Crystal, Space group, System, Functional, Remark, Result, experiment
LaCoNiP2, #119, -, HSE, -, lowest zone-centre optic mode frequency (negative when imaginary) 128.0 cm-1, -
LaCoP, #109, biaxially strained by +0.8% in the (001) plane, HSE, -, lowest zone-centre optic mode frequency (negative when imaginary) 77.70 cm-1, -
Sc2InTe2S2, #12, -, PET-OMat-S (machine-learned potential), doubtful: the cell and its end members may not have kept one structure, enthalpy of mixing ΔH_mix from the C2/m end members Sc3Te2S2 and In3Te2S2 -14.07 meV per atom, -
CdCN2 (cadmium carbodiimide), #166, biaxially strained by -0.5% in the (0001) plane, r2SCAN+D3(BJ)-ATM, without LO-TO splitting, highest phonon wavenumber at q = 0 (without LO–TO splitting) 2054 cm-1, -
Ta2Nb3VC3, P3m1, -, BEEF-vdW, -, DOS near EF (about ±0.2 eV) 0.357 states/eV per atom, -
Ba3Sc2WO9, #164, -, r2SCAN+D3(BJ), -, formation energy from the elements -3.38 eV/atom, -
NaAlHfPbO6, #146, -, HISS+SOC, -, volume 11.6 A^3/atom, -
Al4CoNi, #10, -, PBEsol+DMFT, -, largest screened d-shell local moment in the paramagnetic phase 0.083 μB; highest instantaneous on-site magnetic moment of the d electrons 1.321 μB; quasiparticle mass enhancement 1.172, -
SnTa2S4Se2, #12, -, BEEF-vdW, -, volume 24.1 A^3/atom, -
InScCu2, #71, -, PET-OMat-S (machine-learned potential), -, highest Γ-point phonon frequency of the simulation cell 229.9 cm-1, -
Pb2MgSnSe4, #10, +0.75% uniaxial strain parallel to [010], DFT-LDA, -, calculated band-gap energy 0.00 eV, -
IrCo2Al3, #65, -, r²SCAN, -, volume 12.1 A^3/atom, -
MgGeSe2, P-3m1, -, GGA-PBEsol, -, hole effective mass (harmonic mean over directions) 0.376 mₑ; G_VRH 36.81 GPa; aggregate Young's modulus Y (VRH) 92.79 GPa; single-crystal elastic constant C11 107.2 GPa; single-crystal elastic constant C12 42.06 GPa, -
Sc2InAlGa2N6, #6, -, r²SCAN, -, formation energy from the elements -0.93 eV/atom, -
Cs6Au4BrCl, #139, -, r²SCAN, -, a-axis lattice constant 6.014 Å; unit-cell parameter c 25.77 Å; density 6.062 g/cm^3; average nearest-neighbour interatomic distance 3.676 Å, -
Al2PSb, #160, biaxially strained by -3% in the (10-10) plane, r²SCAN, without LO-TO splitting, highest phonon wavenumber at q = 0 (without LO–TO splitting) 448 cm-1, -
LaPtAs, I41md, -, rev-vdW-DF2, -, volume 22.6 A^3/atom, -
BaLu2As2, #139, -, HSE, -, single-crystal elastic constant C33 69.27 GPa; single-crystal elastic constant C44 9.20 GPa; polycrystalline Poisson's ratio ν (Hill average) 0.305; longitudinal acoustic velocity (polycrystalline average) 2.871 km/s; aggregate shear-wave velocity VS 1.521 km/s; Debye temperature ΘD from the average sound velocity 163.8 K, -
Hf3NiN, Cmcm, -, HSE, -, lowest zone-centre optic mode frequency (negative when imaginary) 82.07 cm-1, -
LiCu2Ge, #225, fixed LiAg2Ge cell, DFT-LDA, -, calculated band-gap energy 0.00 eV, -
hexagonal LiO, P63/mmc, -0.8% biaxial strain in the (0001) plane, DFT-LDA, -, E_strained − E_unstrained 0.769 meV per atom; average in-plane stress (tensile positive) -1.995 GPa, -
HfTiV4, #216, -, HSE, -, volume 15.3 A^3/atom, -
LaNiBi, F-43m, +2.4% shear strain between [001] and [110], HSE, -, calculated band-gap energy 0.51 eV, -
β-dimagnesium silicide, -, biaxially strained by +1% in the (111) plane, r2SCAN0, -, volume 21.3 A^3/atom, unstrained Mg2Si (Fm-3m): volume = 21.22 Å³/atom (diffraction)
KBaSeBr, #123, fixed KBaSeCl cell, rMS-RPBEl, -, calculated band-gap energy 2.77 eV, -
RbLiSe, #129, -, PET-OMat-S (machine-learned potential), -, "average κL at room temperature 1.538 W/(m·K); lattice thermal conductivity perpendicular to the c axis at room temperature 1.835 W/(m·K); κL,c(300 K) 0.946 W/(m·K); average κL at room temperature (isotopically pure) 1.563 W/(m·K)", -
Sc2PbTiO6, R3, +3.6% biaxial strain in the (0001) plane, r2SCAN+rVV10, -, E_strained − E_unstrained 31.79 meV per atom; average in-plane stress (tensile positive) 11.22 GPa, -
B1 magnesium selenide, -, "[110], [001] shear strain component = +5.4%", HSE, -, calculated smallest valence-to-conduction band gap at the same k-point 3.291 eV; E_strained − E_unstrained 8.645 meV per atom; shearing stress 2.533 GPa, "unstrained MgSe (zinc blende, F-43m): band gap = 4.05 eV (300 K)"
Cu3Ni4Ge2, #164, -, MACE-MPA-0 (machine-learned potential), -, formation energy from the elements -0.16 eV/atom, -
rhombohedral Al4C3, R-3m, "+2.4% uniaxial strain along [11-20], other dimensions held", HSE, -, calculated smallest valence-to-conduction band gap at the same k-point 2.875 eV, -
MgCdS2, R3m, +0.75% biaxial strain in the (0001) plane, HSE06+BSE, -, refractive index at 589 nm including excitonic effects 2.487, -
CrSiTe3 (chromium silicon tritelluride), #148, "uniaxial ε_[1-100] = +2.4%, ε⊥ = 0", MS1, -, magnetization M 0.60 μB/atom, "unstrained CrSiTe3 (R-3): saturation moment per atom = 0.56 μB (single crystal, 2 K, vibrating sample magnetometry)"